Calculated properties

Q: What does r2SCAN+D4 give for columbite MgNb$_{2}$O$_{6}$?
A: The volume per atom is 11.3 Å^3/atom.
In experiments on MgNb2O6 (Pbcn), the volume is 11.31 Å³/atom (diffraction).

Task: estimate the LAK result for CuFeS$_{2}$ in No. 122 (remark: in its own antiferromagnetic order).
Answer: net spin moment 0.00 μB/atom

Q: What does rev-vdW-DF2 give for Li(H$_{2}$SeO$_{3}$)(HSeO$_{3}$) in No. 7?
A: The calculated energy band gap is 4.21 eV.
In experiments on Li(H2SeO3)(HSeO3) (Pc), the optical gap is 4.9 eV (single crystal, 298 K, approximate value, optical absorption edge).

Task: estimate the MS2 result for KPb$_{2}$Cl$_{5}$ in No. 14 (remark: it relaxed far from the starting structure).
Answer: E$_{form}$ -1.44 eV per atom